When SrAl2P2 [P63/mmc, No. 194] is calculated with GW (G0W0 from r2SCAN), the calculated energy gap is 0.9 eV.

When BAl6P6As [R3m, No. 160] is calculated with LDA, the calculated energy gap is 0.7 eV.

When Cs4Li4Te3Se [I4mm, No. 107] is calculated with DD-r2SCANH, the calculated energy gap is 3.9 eV.

We ran r2SCAN0 on ordered GeS0.5Te0.5 [R3m, No. 160] (under 2 GPa) and found that its calculated energy gap is 1.3 eV.

When InWN3 [P21/m, No. 11] is calculated with HSE, the calculated energy gap is 2.0 eV.

When Pt2S2SeTe [Pm] is calculated with optB88-vdW, the calculated energy gap is 0.0 eV.

When K2NiF4-type Rb2ZnF4 is calculated with QSGW, the calculated energy gap is 10.2 eV.

When In2Ga2AlAs5 [I-4m2, No. 119] (-0.8% isotropic strain within the (001) plane) is calculated with r2SCANh+SOC, the calculated energy gap is 1.2 eV.

We ran HSE on Ni2Pd7 [Fmmm, No. 69] and found that its calculated energy gap is 0.0 eV.

When La2ZnGa3Al4 [P-4m2, No. 115] is calculated with HSE, the calculated energy gap is 0.0 eV.

When Ca3SiO [Imma] (+1% biaxial strain in the (001) plane) is calculated with SCAN0, the calculated energy gap is 1.3 eV. When unstrained Ca3SiO (Imma) is measured, the band gap is 0.87 eV (powder, diffuse reflectance).

When SnGe3Pb8 [P3m1] is calculated with r²SCAN, the calculated energy gap is 0.0 eV.

We ran DSH on Ga2AlBP4 [P3m1, No. 156] (+1.5% isotropic strain within the (10-10) plane) and found that its calculated energy gap is 1.4 eV.

We ran HSE on LiGeP2 [I-42d] and found that its calculated energy gap is 0.0 eV.

We ran HSE on Zr2HfN3 [Immm] and found that its calculated energy gap is 0.0 eV.

When ordered In0.25Al0.75As [R3m, No. 160] is calculated with HSE, the calculated energy gap is 1.7 eV.

We ran rev-vdW-DF2 on cubic diamond (C) and found that its calculated energy gap is 4.2 eV. As measured, it has a band gap of 5.3 eV (diamond, 0 K).

We ran HISS on Au2Ga2Se3Te [R3m, No. 160] and found that its calculated energy gap is 0.0 eV.

When Ti3Ag2NiGaAl2 [Amm2, No. 38] is calculated with HSE12s, the calculated energy gap is 0.0 eV.

When YLuZrP3 [Cmcm, No. 63] is calculated with r2SCAN+SOC, the calculated energy gap is 0.0 eV.

When Fe2CoGe [P4/mmm, No. 123] (+1% isotropic strain within the (100) plane) is calculated with HISS, the calculated energy gap is 0.0 eV.

When CsMgCuSe2 [Cmme, No. 67] is calculated with HSE, the calculated energy gap is 3.4 eV.

We ran r²SCAN on Sc3Ti3Ru2Al4 [I4/mmm, No. 139] (+6.75% [100]/[001] shear strain) and found that its calculated energy gap is 0.0 eV.

When LaAsS2 [P1, No. 1] (with the lattice vectors of ScAsS2) is calculated with LDA, the calculated energy gap is 0.0 eV.